First-principles data

Compound & Space group & Case & Theory & Remark & Result & expt. \\
\hline
trigonal Mg$_{2}$TaO$_{3}$ & P-3m1 & - & PET-OMat-S (machine-learned potential) & - & bulk modulus 186 GPa & - \\
triclinic C$_{6}$H$_{18}$N$_{8}$O$_{6}$S$_{2}$ & P-1 & - & r²SCAN+D3(BJ) & - & shear modulus (Hill average) 9.87 GPa; Young's modulus (Hill average) 25.93 GPa; Poisson's ratio (Hill average) 0.314 & - \\
tetragonal Ca$_{3}$Ga$_{2}$O$_{6}$ & I4/mmm & +2% uniaxial strain along [100] & DD-RSH-CAM & - & onset of strong absorption (10 per μm) 5.713 eV; reflectance at 589 nm 7.967 %; refractive index at 589 nm 1.786; extinction coefficient at 589 nm 0.000; refractive index at 193 nm 1.989; extinction coefficient at 193 nm 0.133 & - \\
cubic Cr$_{3}$Ir & Pm-3n & at 15 GPa & DFT (PBEsol) & - & volume 11.6 Å³/atom & Cr3Ir (Pm-3n) at ambient pressure: volume = 12.85 Å³/atom (diffraction) \\
cubic VPd$_{3}$ & Pm-3m & +1% biaxial strain in the (001) plane, other dimensions held & DFT (PBEsol) & - & magnetic moment 0.31 μB/atom & - \\
Sc3Ir2Ag3 & P-62m & - & MACE-MPA-0 (machine-learned potential) & - & elastic constant C44 37.10 GPa; Poisson's ratio (Hill average) 0.323; longitudinal speed of sound in a polycrystal 3.869 km/s; transverse speed of sound in a polycrystal 1.980 km/s; elastic Debye temperature 248.9 K & - \\
monoclinic MgCe$_{2}$FeO$_{6}$ & C2/m & at 6 GPa & DFT (PBEsol) & doubtful & lattice constant a 9.346 Å & - \\
LaAgIn5 & P4/mmm & -2.25% biaxial strain in the (001) plane & DFT (r2SCAN) & - & strain normal to the (001) plane 2.562 % & - \\